At the HSE06@PBE level, Mg4CBr4 in I4/mmm (6 GPa) shows a calculated VBM–CBM gap of 2.14 eV.
According to PBE0, Ge7Si in P3m1 has a calculated VBM–CBM gap of 1.32 eV.
Experiment gives LiNbO3 (trigonal, R3c) at ambient pressure a band gap of 4.0 eV. According to LDA, ferroelectric LN (6 GPa) has a calculated VBM–CBM gap of 3.52 eV.
In experiments on unstrained HfRh3 (Cu3Au type, Pm-3m), the band gap is 0 eV (a metal, no gap). According to AM05, HfRh3 in Pm-3m (-2.4% biaxial strain in the (001) plane) has a calculated VBM–CBM gap of 0.00 eV.
In the lab, MoO3 (Pnma) shows a band gap of 2.8 eV (powder, diffuse reflectance). At the rev-vdW-DF2 level, MoO3 in Cmcm (remark: doubtful: the gap is so narrow that the bands may be crossed or inverted) shows a calculated VBM–CBM gap of 0.06 eV.
According to BLYP, Zr4CAs4 in I4/mmm ((001) biaxial strain, ε = -3.6%) has a calculated VBM–CBM gap of 0.00 eV.
When unstrained TiO2 (phase not stated) is measured, the band gap is 3.03 eV (0 K, direct). According to AM05+SOC, TiO2 (titania) in Fm-3m (constrained to the ZrO2 lattice) has a calculated VBM–CBM gap of 0.87 eV.
Experimentally, unstrained InS (orthorhombic, Pnnm) has a band gap of 1.9 eV. At the HSE06@PBE level, InS (indium monosulfide) in P-6m2 (constrained to the InSe lattice) shows a calculated VBM–CBM gap of 1.03 eV.
According to PBEsol, Ti2NbVSe8 in Pmmm has a calculated VBM–CBM gap of 0.00 eV.
At the PBEsol level, CsCl-type ThBi (constrained to the ThSb lattice) shows a calculated VBM–CBM gap of 0.00 eV.
According to SCAN, GaBNAs in R3m has a calculated VBM–CBM gap of 0.00 eV.
At the HSEsol level, Ba2ZrPbO6 in P4/mmm shows a calculated VBM–CBM gap of 1.23 eV.
At the HSE06@PBE level, Pb2ZrSnO6 in P4/mmm (2.5 GPa) shows a calculated VBM–CBM gap of 3.55 eV.
At the PBEsol level, ordered Sn0.0625Ge0.5625Si0.375 in P3m1 (biaxially strained by +2.4% in the (0001) plane, cell otherwise fixed) shows a calculated VBM–CBM gap of 0.00 eV.
According to HSE06@PBE, beta-SnF2 in P212121 has a calculated VBM–CBM gap of 4.26 eV.
When SiO2 (P3221) is measured, the optical gap is 8.5 eV (the onset of absorption, not the exciton's peak, at 80 K, by optical absorption, on a single crystal). According to r2SCAN, alpha-quartz silicon dioxide ((0001) biaxial strain, ε = -0.5%) has a calculated VBM–CBM gap of 6.52 eV.
At the vdW-DF level, SrCaTa2O6 in I-42m (at 12 GPa) shows a calculated VBM–CBM gap of 0.00 eV.
At the GW (G0W0 from PBE) level, TlCaCl3 (thallium calcium chloride) in Pm-3m (constrained to the CsCaCl3 lattice) shows a calculated VBM–CBM gap of 5.99 eV.
According to GW (G0W0 from LDA), Mg3SeTe2 in P3m1 has a calculated VBM–CBM gap of 3.00 eV.
At the PBEsol+D3(BJ) level, Cd4S3Se in C2/m (-1.5% biaxial strain in the (001) plane) shows a calculated VBM–CBM gap of 0.00 eV.
According to HSE06, ordered HgSe0.75S0.25 in P-43m (constrained to the Cd4Se3S lattice) has a calculated VBM–CBM gap of 0.00 eV.
According to HSE06@PBE, YLuTa2O8 in C2 ((001) biaxial strain, ε = -2.4%) has a calculated VBM–CBM gap of 5.92 eV.
At the HSE06 level, an isolated sheet of CdF2 (cadmium(II) fluoride) shows a calculated VBM–CBM gap of 5.91 eV.
At the PBE level, Sc3In2AlN6 in P3m1 ((0001) biaxial strain, ε = +1.5%) shows a calculated VBM–CBM gap of 0.78 eV.